formula & symmetry & system & method & remark & atomic volume [Å³/atom] & lab value \\
\hline
SrCu2O3 & Pmmn, orthorhombic & -3% [001] uniaxial strain & DFT (PBEsol) & - & 12.8 & - \\
Ti5Al & Cmmm & -0.8% biaxial strain in the (001) plane & EAM (force field) & - & 17.2 & - \\
Cd4Ag4Bi3Sb & I4mm, tetragonal & - & DFT (LDA) & - & 22.3 & - \\
Fe5Si7 & I4mm, tetragonal & (001) plane strained biaxially by -2% & DFT (r2SCAN) & doubtful & 12.3 & - \\
Ca2YS3 & P-3m1, trigonal & - & DFT (LDA) & - & 20.9 & - \\
3R-MoS2 & R3m & - & DFT (LDA) & - & 16.8 & volume 17.68 Å³/atom (diffraction) \\
TaNbAs2 & Imm2, orthorhombic & (001) plane strained biaxially by +1.2% & DFT (r2SCAN) & - & 17.7 & - \\
RbZn2I5 & C2, monoclinic & - & DFT (r2SCAN) & - & 42.0 & - \\
V4W & I4/m, tetragonal & - & GAM & - & 14.0 & - \\
CaIn2Sb & P4/mmm & at 1.5 GPa & AM05 & - & 25.3 & - \\
BaVI4 & P2/m, monoclinic & all spins aligned parallel & rev-vdW-DF2 & - & 39.9 & - \\
La6In2GaGe & F222, orthorhombic & - & SevenNet-0 (machine-learned potential) & - & 30.6 & - \\
Ruddlesden-Popper Ba4Zr3S10 & I4/mmm, tetragonal & - & MACE-MPA-0 (machine-learned potential) & - & 26.7 & - \\
NdNiAl2 & Cmcm & +1% uniaxial strain along [001] & DFT (PBEsol) & - & 18.3 & - \\
Cu2MnGeS4 & I-42m, tetragonal & (001) plane strained biaxially by -1% & DFT (PBEsol) & - & 18.4 & - \\
MoVTe4 & P-3m1, trigonal & (0001) plane strained biaxially by -1% & rev-vdW-DF2 & - & 24.9 & - \\
PbTl2Se2O8 & R-3m, rhombohedral & - & hybrid DFT (HSE06) & - & 17.4 & - \\
MnNi3Co & I4mm, tetragonal & - & MEAM (force field) & - & 11.3 & - \\
CSe2 & P4_2/mnm, tetragonal & P = 2 GPa, starting from P41212 & r2SCAN+D3(BJ) & - & 25.7 & - \\
In3Al2BAs6 & P3m1, trigonal & - & optPBE-vdW & - & 25.2 & - \\
MnPtPdNi & P2/m, monoclinic & - & DFT (r2SCAN) & - & 14.0 & - \\
Ga2TeSe & P3m1, trigonal & - & SevenNet-0+D3(BJ) (machine-learned potential) & - & 27.2 & - \\
Hg3Bi2S2Cl8 & C2/m, monoclinic & - & r2SCAN+D3(BJ) & - & 26.6 & volume 26.40 Å³/atom (293 K, diffraction) \\
Ta10Nb3 & P-1, triclinic & at 12 GPa & PET-MAD-S 1.6 (machine-learned potential) & - & 16.7 & - \\
Ag2CuPO4 & P1, triclinic & - & SevenNet-l3i5 (machine-learned potential) & - & 13.4 & - \\
AgInGa5 & P4/mmm, tetragonal & (110) plane strained biaxially by -2.4% & DFT (r2SCAN) & - & 19.6 & - \\
Fe7Ni & P2/m, monoclinic & - & EAM (force field) & - & 11.7 & - \\
BaOsGeO6 & P312 & - & SevenNet-l3i5 (machine-learned potential) & - & 14.9 & - \\
MgCd3SSe3 & P3m1, trigonal & - & SevenNet-0 (machine-learned potential) & - & 28.3 & - \\
TiPdNiAl & P-6m2 & - & PET-OMat-S (machine-learned potential) & - & 14.7 & - \\
Zr8Zn4InGa3 & Immm & -4.5% biaxial strain in the (010) plane & PET-OMAD-S (machine-learned potential) & - & 17.6 & - \\
NpBr4 & I4_1/amd, tetragonal & (100) plane strained biaxially by +2.25% & DFT (PBEsol) & - & 30.9 & - \\